DFT results

Calculations on NaClO3 (space group P213) with PBEsol yield a lattice constant a of 6.577 Å. Experiment gives it a = 6.58 Å (G0_1 (NaClO3 type), diffraction).
Calculations on alpha-beryllium sulphate with MS2 yield a lattice constant a of 4.498 Å and a lattice constant c of 6.886 Å. In experiments on BeSO4 (I-4), a = 4.493, c = 6.894 Å (tetragonal).
With BLYP, we obtain for scheelite-type europium(II) tungstate a lattice constant a of 5.495 Å and a lattice constant c of 12.097 Å. As measured, it has a = 5.411, c = 11.936 Å (scheelite type).
With PBEsol, we obtain for tetragonal AIS a lattice constant a of 5.803 Å and a lattice constant c of 11.341 Å. In experiments on it, a = 5.828, c = 11.19 Å (chalcopyrite, L.T., 298 K).
With r2SCAN-L, we obtain for rock-salt chromium mononitride a lattice constant a of 4.143 Å. Measurements on it find a = 4.14 Å (fcc metal lattice, 298 K).
With LAK, we obtain for Ba5Nb4O15 (space group P-3m1) a lattice constant a of 5.868 Å and a lattice constant c of 11.927 Å. Experimentally, it has a = 5.795, c = 11.788 Å (293 K, powder X-ray diffraction).
Calculations on half-Heusler HfPdSn (space group No. 216) with HSEsol yield a lattice constant a of 6.266 Å. Measurements on it find a = 6.299 Å (diffraction).
With SCAN, we obtain for A15 Cr3Ga a lattice constant a of 4.825 Å. When it is measured, a = 4.652 Å.
With SCAN, we obtain for AlB2-type tantalum diboride a lattice constant a of 3.071 Å and a lattice constant c of 3.316 Å. In the lab, it shows a = 3.078, c = 3.265 Å (AlB2 type).
With vdW-DF3-opt2, we obtain for monoclinic strontium magnesium fluoride (space group No. 4) a lattice constant a of 7.492 Å, a lattice constant b of 16.942 Å, a lattice constant c of 7.805 Å and a cell angle β of 104.96 degrees.
Calculations on hexagonal YbAgGe (space group No. 189) with AM05 yield a lattice constant a of 7.003 Å and a lattice constant c of 4.230 Å. Measurements on it find a = 7.05, c = 4.14 Å (hexagonal ZrNiAl-type, 300 K, diffraction).
With RPBE, we obtain for La5Ge3 (space group P63/mcm) a lattice constant a of 9.107 Å and a lattice constant c of 7.033 Å. Experimentally, it has a = 8.96, c = 6.8 Å (hexagonal).